Calculated properties

We ran PBEsol+SOC on MoGaO4 in Cmmm and found that its density of states within about 0.2 eV of the Fermi energy is 0.243 states/eV per atom.
When Ba2FeMoO6 (Fm-3m) is measured, the ordered moment is 4.1 μB (for Fe, give or take 0.1, at 10 K, by neutron diffraction, on a powder). When double perovskite barium ferromolybdate is calculated with LAK, the density of states within about 0.2 eV of the Fermi energy is 0.183 states/eV per atom, the spin polarization near the Fermi level is -100 % and the maximum spin magnetic moment on a single atom is 3.957 μB.